Compound	Space group	System	Functional	Remark	Result	experimental value
BaMgGa3	I-4m2	(100) surface, 11.3 Å film	PBEsol	-	vacuum work function 3.54 eV	-
Ti2InS	R3m	neutral O interstitial, 28-atom cell	TM	-	near-Fermi-level density of states (DOS, window half-width ≈ 0.4 eV) 0.657 states/eV per atom	-
cesium lithium bromide CsLiBr$_2$	#71	-	PBEsol+D3	-	Hill shear modulus 6.21 GPa; E$_{Hill}$ 16.50 GPa; Voigt-Reuss-Hill Poisson ratio ν$_{VRH}$ 0.329; longitudinal wave speed c$_L$ in a polycrystal 2.538 km/s; S-wave velocity of the polycrystalline material 1.281 km/s; Debye temperature from elastic constants 133.4 K	-
Ga$_2$AlB$_2$As$_5$(010)	#8	t$_{film}$ = 5.6 Å	LDA	-	E$_{vac}$ − E$_{VBM}$ 5.36 eV	-
lead oxide Pb$_2$O$_3$	#62	-	rev-vdW-DF2	-	calculated bandgap 0.56 eV	-
Cd$_5$STe$_4$	#8	$\mathrm{V_{Cd}}^{×}$ (site 3 of 5), 30-atom simulation cell, with respect to the elemental phases	PBEsol	-	E$_f$ 2.44 eV	-
Fe4Co3Ni3	Pm	neutral Ni vacancy (next to 4 Co, 6 Fe and 2 Ni), 40-atom cell	r2SCAN+rVV10	doubtful: the cells may differ in a second way, such as a distortion that only some of them made, so their differences needn't come from the stated change	near-Fermi-level density of states (DOS, window half-width ≈ 0.4 eV) 0.755 states/eV per atom; spin polarization near the Fermi level -66.02 %; total spin magnetic moment of the cell 74.34 Bohr magnetons; maximum site-projected spin moment 2.949 Bohr magnetons	-
rubidium manganese oxide RbMnO$_2$	#2	$\mathrm{S_{O}}$ (site 4 of 6), 1 in every 12 substituted	rev-vdW-DF2+U	not the ground state	total spin magnetic moment of the cell 24 Bohr magnetons; maximum site-projected spin moment 3.872 Bohr magnetons	-
IrS2O8	C2/m	N substituting for O (site 1 of 3), 1 in 24	r2SCAN+D3(BJ)	-	total spin magnetic moment of the cell 4 Bohr magnetons; maximum site-projected spin moment 0.629 Bohr magnetons	-
yttrium gallium silicide Y$_2$GaSi$_2$	#71	(100) slab, t$_{film}$ = 4.0 Å	HISS	doubtful: it includes the strain energy of another functional's geometry	E$_{surf}$ 1.27 J m-2	-
tantalum niobium carbide Ta$_3$NbC	#12	(110) slab, t$_{film}$ = 9.4 Å	r2SCAN+SOC	-	vacuum work function 3.51 eV	-
Y3Pd12Bi	P4/mmm	neutral Pd vacancy (site 5 of 5), 32-atom cell	r2SCAN	-	near-Fermi-level density of states (DOS, window half-width ≈ 0.4 eV) 0.371 states/eV per atom	-
Mn5Si3-type Y$_5$Si$_3$	-	-	r2SCAN+SOC	-	near-Fermi-level density of states (DOS, window half-width ≈ 0.4 eV) 0.564 states/eV per atom	-
Pt-Ni-Al compound Pt$_3$Ni$_2$Al	#65	-	r2SCAN	doubtful: the result may have an error that comes from the set-up or the analysis	lowest optical phonon frequency at Γ (imaginary shown as negative) -397.7 cm-1	-
wolframite-type GaTaO$_4$	#13	-	SevenNet-0+D3(BJ) (machine-learned potential)	-	lowest optical phonon frequency at Γ (imaginary shown as negative) 106.6 cm-1	-
Y-Zr-Ir compound YZrIr	#157	$\mathrm{N_{i}}^{×}$, 27-site supercell	PBEsol	-	near-Fermi-level density of states (DOS, window half-width ≈ 0.4 eV) 0.878 states/eV per atom	-
lanthanum nickel oxide LaNiO$_3$	#167	(11-20) slab, t$_{film}$ = 10.8 Å	HSE06	-	calculated bandgap 0.00 eV	bulk LaNiO3 (R-3c): band gap 0 eV (a metal, no gap)
Hf$_4$S$_3$Se$_5$	#6	$\mathrm{Bi_{Se}}$ (site 2 of 5), 1 in every 10 substituted	HSE06+D3(BJ)	doubtful	total spin magnetic moment of the cell 0.500 Bohr magnetons; maximum site-projected spin moment 0.155 Bohr magnetons	-
scandium gallium nitride ScGaN$_2$	#156	$\mathrm{Sn_{Ga}}$, 1 in every 9 substituted	LDA	doubtful: it includes the strain energy of another functional's geometry	substitutional energy 2.20 eV	-
magnesium rhodium arsenide Mg$_4$Rh$_7$As$_6$	#229	$\mathrm{Zn_{Mg}}$, 1 in every 8 substituted	PBEsol+DMFT	-	largest persistent d-electron local moment in the paramagnet 0.086 Bohr magnetons; largest instantaneous d-electron local moment 1.168 Bohr magnetons	-
MnAu3	-	(100) film, about 8 Å thick, with Ag for the outermost Au	HSE06	-	vacuum work function 4.15 eV	-
Ba$_2$Ca$_2$As$_2$O	#139	$\mathrm{V_{As}}^{×}$, 35-site supercell	HSE06	-	calculated width of the largest electronic gap close to E$_F$ 0.709 eV; calculated electronic gap between occupied and empty levels 0.000 eV	-
YNiZnSi2	I-4m2	neutral Zn interstitial, 25-atom cell, from the pure elements	r2SCAN	-	E$_f$ 3.28 eV	-
Sc-Fe-Al compound ScFe$_4$Al$_8$	#139	$\mathrm{Sc_{Fe}}^{×}$, 26-atom simulation cell, with respect to the elemental phases	LDA	doubtful: it includes the strain energy of another functional's geometry	E$_f$ 1.36 eV	-